First-principles data

Crystal, Symmetry, System, expt., Method, Calculated Eg [eV]
boron phosphate, P3₁21, at 15 GPa, -, HSE06, 10.00
Mg₂Y Laves phase, -, -, -, PBEsol, 0.00
copper monosulfide, Fm3̄m, -, -, SCAN, 0.00
boron nitride, Fmm2, uniaxial strain ∥ [100]: +2.4%, "unstrained BN (h-BN, P63/mmc): band gap = 5.97 eV (approximate)", r²SCAN+rVV10, 3.91
Zr₃HfS₈, Amm2, -, -, HSE06@PBE, 1.93
AlScN₂, P3m1, -, -, GW (G0W0@PBE), 4.26
scandium niobate, P4̄m2, -, "ScNbO4 (monoclinic wolframite-type, P2/c): band gap = 4.8 eV (powder, UV-vis diffuse reflectance)", HSE03, 2.98
RbCl, Pm-3m, +1.2% uniaxial strain along [110], "unstrained RbCl (NaCl structure, Fm-3m): band gap = 8.35 eV", r2SCAN, 5.76
YScSi2O7, C2/m, -, -, PBE, 4.52
SnGeO4, Cmmm, "+1.5% uniaxial strain along [100], other dimensions held", -, HSE06@PBE, 2.15
B2 ZrCo, Pm-3m, -, -, LDA, 0.00
Sn₅CdS₆, Pm, +1.5% (010) biaxial strain, -, rVV10, 0.56